DFT results

## Sr2TiHfO6 in I4/m
GGA-PBE results
remark: doubtful
lattice parameter c: 8.142 Å
avg. NN distance at the Hf site (6 neighbors): 2.088 Å

## ScAlN2 in R-3m, (10-10) plane strained biaxially by +1%
GGA-PBEsol results
lattice parameter c: 14.83 Å
ρ_calc: 4.198 g/cm^3
mean distance to the closest neighbouring atom: 2.102 Å
shortest N nearest-neighbour distance: 2.072 Å
distance from N to its farthest first-shell neighbor: 2.205 Å
lattice strain Δd/d_0 of the (10-10) planes: -0.506 %

## SrAuBi in P63/mmc, (10-10) plane strained biaxially by -1%
GGA-PBE results
lattice parameter c: 8.809 Å
ρ_calc: 8.985 g/cm^3
mean distance to the closest neighbouring atom: 3.068 Å
shortest Bi nearest-neighbour distance: 2.821 Å
distance from Bi to its farthest first-shell neighbor: 2.829 Å
lattice strain Δd/d_0 of the (10-10) planes: 0.695 %
measured: unstrained SrAuBi (P63/mmc): a = 4.795, c = 8.677 Å (diffraction)

## K2Si2O5 in I41/a, +1% biaxial strain in the (110) plane
GGA-PBEsol results
lattice parameter c: 7.767 Å
ρ_calc: 2.399 g/cm^3
mean distance to the closest neighbouring atom: 1.827 Å
shortest K nearest-neighbour distance: 2.575 Å
distance from K to its farthest first-shell neighbor: 2.635 Å
lattice strain Δd/d_0 of the (110) planes: -1.208 %
measured: unstrained K2Si2O5 (phase not stated): density 2.456 g/cm³ (298 K)

## ZrMo2N3 in P6322, (11-20) plane strained biaxially by +2.4%
DFT-LDA results
lattice parameter c: 5.841 Å
ρ_calc: 8.476 g/cm^3
mean distance to the closest neighbouring atom: 2.176 Å
shortest Mo nearest-neighbour distance: 2.150 Å
distance from Mo to its farthest first-shell neighbor: 2.281 Å
lattice strain Δd/d_0 of the (11-20) planes: -2.144 %

## Ta3Nb3V2N8 in P3m1, -1% uniaxial strain along [11-20]
r2SCAN meta-GGA results
lattice parameter c: 22.60 Å
ρ_calc: 10.47 g/cm^3
mean distance to the closest neighbouring atom: 2.172 Å
shortest Nb nearest-neighbour distance: 2.207 Å
distance from Nb to its farthest first-shell neighbor: 2.227 Å
mean lateral strain ε_lat: 0.207 %

## MgMn5S3Se3 in P3m1, (10-10) plane strained biaxially by -3%
GGA-PBE results
lattice parameter c: 19.34 Å
ρ_calc: 3.692 g/cm^3
mean distance to the closest neighbouring atom: 2.460 Å
shortest Mn nearest-neighbour distance: 2.390 Å
distance from Mn to its farthest first-shell neighbor: 2.566 Å
lattice strain Δd/d_0 of the (10-10) planes: 3.497 %

## FeCo2Ni in P4/mmm, (100) plane strained biaxially by +1%
GGA-PBEsol results
lattice parameter c: 3.538 Å
ρ_calc: 9.068 g/cm^3
mean distance to the closest neighbouring atom: 2.453 Å
shortest Co nearest-neighbour distance: 2.453 Å
distance from Co to its farthest first-shell neighbor: 2.491 Å
lattice strain Δd/d_0 of the (100) planes: -1.266 %